First-principles data

Within rVV10, NbOCl2Br (C2/m) (remark: without LO-TO splitting) is found to have a highest-frequency Γ mode without LO–TO splitting of 386 cm⁻¹.
Within MACE-MPA-0 (machine-learned potential), Au5Sn2 (P4/mmm) (remark: without LO-TO splitting) is found to have a highest-frequency Γ mode without LO–TO splitting of 130 cm⁻¹.
SiSe2 (silicon diselenide) (Pa-3) was studied in MACE-MPA-0 (machine-learned potential) (remark: without LO-TO splitting), where its highest-frequency Γ mode without LO–TO splitting equals 242 cm⁻¹. When SiSe2 (bulk chain structure of edge-sharing tetrahedra, Ibam) is measured, the highest zone-centre phonon is 515 cm⁻¹ (Raman).
Within r²SCAN+rVV10, W2SSe3 (P-1) (remark: without LO-TO splitting) is found to have a highest-frequency Γ mode without LO–TO splitting of 419 cm⁻¹.
NbRh (P4/mmm) (+1.6% biaxial strain in the (100) plane) was studied in DFT (LDA) (remark: without LO-TO splitting), where its highest-frequency Γ mode without LO–TO splitting equals 215 cm⁻¹.
Al3BN2P2 (P-4m2) (+1.6% biaxial strain in the (001) plane) was studied in optB88-vdW (remark: without LO-TO splitting), where its highest-frequency Γ mode without LO–TO splitting equals 689 cm⁻¹.
Zr3TiS8 (R-3m) (at 8 GPa) was studied in PET-OMAD-S+D3(BJ) (machine-learned potential) (remark: without LO-TO splitting), where its highest-frequency Γ mode without LO–TO splitting equals 384 cm⁻¹.
Within DFT (r2SCAN), Au2HgSiS3Te (Cm) (+1.5% biaxial strain in the (001) plane) (remark: without LO-TO splitting) is found to have a highest-frequency Γ mode without LO–TO splitting of 506 cm⁻¹.
Within PET-MAD-S 1.6+D3(BJ) (machine-learned potential), Bi2STeI2 (P3m1) (remark: without LO-TO splitting) is found to have a highest-frequency Γ mode without LO–TO splitting of 231 cm⁻¹.
CaRuCu2 (R3m) was studied in hybrid DFT (HSE06) (remark: without LO-TO splitting), where its highest-frequency Γ mode without LO–TO splitting equals 242 cm⁻¹.
SrCu2GaSn (Imm2) (on the lattice of SrAg2GaSn) was studied in DFT (r2SCAN) (remark: without LO-TO splitting), where its highest-frequency Γ mode without LO–TO splitting equals 157 cm⁻¹.
Within MACE-MPA-0 (machine-learned potential), Sc2IrAg (P4/mmm) (remark: without LO-TO splitting) is found to have a highest-frequency Γ mode without LO–TO splitting of 232 cm⁻¹.
Within DFT (r2SCAN), CaYCuGa (F-43m) (remark: without LO-TO splitting) is found to have a highest-frequency Γ mode without LO–TO splitting of 205 cm⁻¹.
Within Stillinger-Weber (force field), hexagonal cadmium telluride (at 4 GPa) (remark: without LO-TO splitting) is found to have a highest-frequency Γ mode without LO–TO splitting of 187 cm⁻¹. Experiment gives CdTe (F-43m) at ambient pressure a highest zone-centre phonon of 141 cm⁻¹ (Raman scattering).
Fr4Au4Se3S (Imm2) (at 3 GPa) was studied in DFT (r2SCAN) (remark: without LO-TO splitting), where its highest-frequency Γ mode without LO–TO splitting equals 336 cm⁻¹.
Within DFT-PBEsol, Pb3S4 (Pbam) (remark: without LO-TO splitting) is found to have a highest-frequency Γ mode without LO–TO splitting of 252 cm⁻¹.